Computed values

At the r²SCAN level, a substitutional aluminum impurity at the cadmium site (site 3 of 4) in monoclinic Cd4ZnSeTe4 (space group Cm) (12.5% Al doping) shows an a-axis lattice constant of 14.85 Å, a unit cell dimension b of 4.530 Å, a length of lattice vector c of 11.05 Å, a mean dopant-site bond length (CN = 4) of 2.674 Å and a ΔV_atom/V_atom of 0.087 %.
According to r²SCAN, hexagonal SrAu2Ga (space group P6_3/mmc) has an a-axis lattice constant of 4.506 Å, a length of lattice vector c of 10.72 Å, a theoretical density of 9.716 g cm⁻³, an average nearest-neighbor distance of 2.836 Å and a separation of the closest pair of atoms of 2.680 Å.
According to HSE, a substitutional sulfur impurity at the oxygen site (4-fold site) in hexagonal RbScSe2O6 (space group P6_3mc) (substituted fraction x = 1/24) has an a-axis lattice constant of 5.659 Å, a length of lattice vector c of 13.07 Å, a mean separation between the doped site and its nearest neighbour (NN) of 2.141 Å and a ΔV_atom/V_atom of 4.229 %.
At the rev-vdW-DF2 level, trigonal Ge2As2Te5 (space group P-3m1) shows an a-axis lattice constant of 4.149 Å and a length of lattice vector c of 16.68 Å. In the lab, Ge2As2Te5 (P-3m1) shows a = 4.084, c = 17.01 Å (trigonal).
At the r²SCAN level, orthorhombic Ti3Ni (space group Imm2) shows an a-axis lattice constant of 2.873 Å, a unit cell dimension b of 8.860 Å and a length of lattice vector c of 4.833 Å.
According to r²SCAN, tetragonal Zr2AgIn (space group I4/mmm) has an a-axis lattice constant of 4.403 Å and a length of lattice vector c of 8.616 Å.
According to r²SCAN, monoclinic Ca2IrGaO6 (space group C2/m) has an a-axis lattice constant of 9.358 Å, a unit cell dimension b of 5.406 Å and a length of lattice vector c of 5.462 Å.
At the GGA-PBEsol level, AuAg4In (space group P-1) shows an a-axis lattice constant of 4.182 Å, a unit cell dimension b of 5.035 Å, a length of lattice vector c of 5.753 Å, a theoretical density of 11.84 g cm⁻³, an average nearest-neighbor distance of 2.855 Å and an average distance between In and its 12 nearest neighbours of 2.914 Å.
According to r²SCAN, B substituting for C in Mo2GaC MAX phase (space group P63/mmc) (1 in 8) has an a-axis lattice constant of 3.067 Å, a length of lattice vector c of 13.04 Å, a mean dopant-site bond length (CN = 6) of 2.150 Å and a ΔV_atom/V_atom of 0.321 %.
At the r2SCAN+D3(BJ) level, Sb substituting for S (site 2 of 4) in Ta2WMoS8 (space group P-6m2) (3.12% Sb) shows an a-axis lattice constant of 3.255 Å, a length of lattice vector c of 24.72 Å, a mean dopant-site bond length (CN = 3) of 2.770 Å and a ΔV_atom/V_atom of 1.151 %.
According to HSE, a substitutional tantalum impurity at the vanadium site (site 1 of 3) in monoclinic NbV3O10 (space group Pm) (16.7% Ta doping) has an a-axis lattice constant of 4.141 Å, a unit cell dimension b of 3.655 Å, a length of lattice vector c of 12.02 Å, a mean dopant-site bond length (CN = 5) of 1.942 Å and a ΔV_atom/V_atom of -1.110 %.
At the HSE level, monoclinic MgCu2SiSSe3 (space group Cm) shows an a-axis lattice constant of 7.930 Å, a unit cell dimension b of 7.960 Å, a length of lattice vector c of 6.668 Å, a theoretical density of 4.371 g cm⁻³, an average nearest-neighbor distance of 2.281 Å and a β angle of the conventional unit cell of 126.0 deg.
According to r²SCAN, rhombohedral CdAl2SnO6 (space group R3) has an a-axis lattice constant of 5.139 Å and a length of lattice vector c of 13.45 Å.
According to r²SCAN, a substitutional selenium impurity at the phosphorus site in triclinic La6AsP2Te3 (space group P-1) (substituted fraction x = 1/8) has an a-axis lattice constant of 4.402 Å, a unit cell dimension b of 9.022 Å, a length of lattice vector c of 10.04 Å, a mean dopant-site bond length (CN = 6) of 3.083 Å and a ΔV_atom/V_atom of 0.154 %.
At the r²SCAN level, monoclinic Al6PAs4Sb (space group Pm) shows an a-axis lattice constant of 7.013 Å, a unit cell dimension b of 4.048 Å and a length of lattice vector c of 9.922 Å.
According to r²SCAN, ilmenite-type ZnSiO3 (space group R-3) has an a-axis lattice constant of 4.754 Å and a length of lattice vector c of 13.79 Å. In experiments on ZnSiO3 (R-3), a = 4.746, c = 13.757 Å (ilmenite).
At the r²SCAN level, S substituting for P (site 1 of 2) in LaYIr2P2O2 (space group P4mm) (1 in 8) shows an a-axis lattice constant of 3.966 Å, a length of lattice vector c of 8.456 Å, a mean dopant-site bond length (CN = 4) of 2.755 Å and a ΔV_atom/V_atom of 0.976 %.
At the r2SCAN+rVV10 level, Sb2Se2Te (space group R3m) shows an a-axis lattice constant of 4.116 Å and a length of lattice vector c of 29.59 Å. In the lab, Sb2Se2Te (R3m) shows a = 4.112, c = 29.495 Å (diffraction).
According to r²SCAN, trigonal Y3Ag2Al (space group P-3m1) has an a-axis lattice constant of 5.115 Å and a length of lattice vector c of 6.317 Å.
At the r²SCAN level, orthorhombic CaLaAgSe3 (space group Cmcm) shows an a-axis lattice constant of 4.186 Å, a unit cell dimension b of 13.59 Å and a length of lattice vector c of 11.22 Å.
At the r²SCAN level, a substitutional arsenic impurity at the nitrogen site in tetragonal La2PtN2 (space group I4/mmm) (substituted fraction x = 1/10) shows an a-axis lattice constant of 3.810 Å, a length of lattice vector c of 12.95 Å, a mean separation between the doped site and its nearest neighbour (NN) of 2.343 Å and a ΔV_atom/V_atom of 5.160 %.
At the r²SCAN level, a substitutional sodium impurity at the titanium site in cubic Laves phase TiCo2 (substituted fraction x = 1/8) shows an a-axis lattice constant of 6.598 Å, a mean dopant-site bond length (CN = 16) of 2.807 Å and a ΔV_atom/V_atom of 0.927 %.
According to r²SCAN, Sn4Ge5Si7 (space group P3m1) has an a-axis lattice constant of 4.086 Å and a length of lattice vector c of 26.98 Å.
At the GGA-PBEsol level, In6Sn7 (space group R-3m) shows an a-axis lattice constant of 6.424 Å, a length of lattice vector c of 30.21 Å, a theoretical density of 7.012 g cm⁻³, an average nearest-neighbor distance of 3.104 Å and a separation of the closest pair of atoms of 3.051 Å.